Calculated properties

At the HSE06 level, KCaVO4 in P2_1/c shows a calculated bandgap of 5.72 eV.
According to r2SCAN, TiNbO3N in P2_1 has an ε_elec from r2SCAN of 7.87.
At the r2SCAN level, BaMgSiS4 in Ama2 shows a reflectivity at 58.4 nm (TDDFT) of 8.5 %, a reflectivity at 30.4 nm (TDDFT) of 0.26 %, an absorption length at 58.4 nm (TDDFT) of 12.8 nm, an absorption length at 30.4 nm (TDDFT) of 176.2 nm and a 1/e absorption depth at 30.4 nm normalised to that at 58.4 nm of 13.8.
According to r²SCAN+D4, ScNb2N2 in R-3m has a bulk modulus of 249 GPa.
At the r²SCAN+rVV10 level, MgSn2Te3 in P-3m1 shows a modulus of elasticity in shear of 27 GPa and a Young's modulus of elasticity of 68 GPa.
At the PBEsol level, WCoPt in Imm2 shows a ΔEf of -0.18 eV atom⁻¹.
According to HSE06, LiMg2AlSe4 in I-42m has a V/N of 24.9 Å3/atom.
According to r2SCAN, Sc2B2Se in P-6m2 (spin-orbit: if heavy) has a r2SCAN electron-phonon resistivity at 300 K in the lowest-resistivity direction, including any SOC correction of 15.92 uOhm cm, a resistivity anisotropy ρ_max/ρ_min (r2SCAN, with any spin-orbit correction) of 2.13, a r2SCAN Ziman electron-phonon resistivity at 77 K, SOC-corrected where applicable of 0.97 uOhm cm, a relative increase in electron-phonon resistivity with temperature at 300 K in r²SCAN (spin-orbit correction included, if any) of 0.482 % per K, a τ_Drude (300 K, r2SCAN, SOC-corrected where applicable) of 13.9 fs and a r2SCAN plasma energy including any spin-orbit correction of 4.27 eV.
According to r2SCAN, GaRh3O6 in R-3 has a ΔEf of -1.16 eV atom⁻¹.
According to r2SCAN, TiTaRe2(02-21) in R-3m has a surface energy γ of 3.52 J m⁻².
At the HSE06 level, In2TeO6 in P4_2/mnm (temperature: 300) shows a largest principal value of the lattice thermal conductivity tensor at 300 K (HSE06, phonon BTE) of 22.38 W/m-K, a directionally averaged lattice thermal conductivity κL of the isotopically pure crystal at 300 K from the HSE06 phonon BTE of 21.11 W/m-K, a fractional four-phonon scattering rate Γ4/Γ_tot of heat-carrying phonons at 300 K from the HSE06 Boltzmann transport equation (BTE) of 4.5 %, a phonon mean free path at 50% cumulative lattice thermal conductivity at 300 K (BTE, HSE06) of 82.9 nm, a lattice thermal conductivity κa at 300 K (Boltzmann transport, HSE06 hybrid functional) of 20.16 W/m-K and a κL along b at 300 K (BTE, HSE06) of 20.16 W/m-K.
At the r²SCAN, at 300 K with vibrations level, CoZn3 in P6_3/mmc shows a r2SCAN volume at 300 K including vibrational effects of 13.03 Å3/atom.
At the r²SCAN+rVV10 level, As4S4 in I-42m shows a magnetic moment of 0.00 μB/atom.
At the PBEsol level, TlS(111) in Fm-3m shows a vacuum work function of 4.00 eV.
At the r²SCAN+U level, NbV3O10 in P4 (temperature: 300) shows a κL along c at 300 K (r2SCAN+U, phonon BTE) of 1.88 W/m-K.
At the r²SCAN+rVV10 level, BaCu2SnTe2Se2 in P3_121 shows a modulus of elasticity in shear of 21 GPa and a Young's modulus of elasticity of 54 GPa.
At the r²SCAN+rVV10 level, KNbS2 in R3m shows a ΔEf of -1.43 eV atom⁻¹.
According to r²SCANh, of the electrons alone, at long wavelengths, TiW2O8 in C2/c has an optical anisotropy Δn of 0.140 and a n of 2.210.
In experiments on CrTe (NiAs type, P63/mmc), the ordered moment is 2.45 μB (for Cr). In experiments on CrTe (P63/mmc), the saturation magnetisation is 0.302 T (298 K). At the r2SCAN level, CrTe in R-3m shows a maximum magnetic moment on an individual atom of 3.89 μ_B, a net magnetization of 0.98 T, an absolute DOS spin polarization at EF of 100 % and an energy gain of the FM state over the most stable alternative spin configuration of 64 meV per magnetic atom.
At the r2SCAN level, Nb3W(113) in Cmme shows a surface energy γ of 2.61 J m⁻².
At the r²SCAN+rVV10 level, HgPtTe2Cl2 in P-3m1 shows a calculated bandgap of 0.28 eV.
At the r2SCAN level, YIrTeS2 in Pnma shows a magnetic moment of 0.00 μB/atom.
According to r2SCAN, the (100) surface of Gd2Fe3Ni7 in P2/m has a surface energy γ of 2.01 J m⁻².
At the r2SCAN level, Si3As(001) in C2/m shows a vacuum work function of 4.79 eV.
Experimentally, GdFeO3 (Pnma) has a volume of 11.50 Å³/atom (diffraction). At the r²SCAN+U level, orthorhombic GdFeO3 shows a V/N of 11.5 Å3/atom.
In experiments on Cu3As (phase not stated), the formation enthalpy is -11.715 kJ/mol, or -0.030354 eV/atom (298.15 K). According to r2SCAN, domeykite (Cu3As) has a ΔEf of 0.00 eV atom⁻¹.
At the r²SCAN0 level, Ba2MgF6 in P-3m1 shows a magnetic moment of 0.00 μB/atom.
According to r2SCAN, PdAuH in R3m has a modulus of elasticity in shear of 19 GPa and a Young's modulus of elasticity of 55 GPa.
At the r²SCAN+rVV10 level, Al2GeSe4 in C2 shows a mass per unit volume of 4.10 g/cm3, a decomposition energy (negative if stable) of 79 meV/atom and a cohesive energy of 3.90 eV atom⁻¹.
At the HSE06, on the structure from r²SCAN+U, of the electrons alone, at long wavelengths level, Mn4Ti3Ge5O20 in P-1 shows a n of 1.995 and an optical anisotropy Δn of 0.112.
At the r²SCAN+rVV10 level, Na6PdSc2O7 in P-1 shows a V/N of 12.8 Å3/atom.
According to r2SCAN, tetragonal spinel Zn2GeO4 has a ΔEf of -1.75 eV atom⁻¹.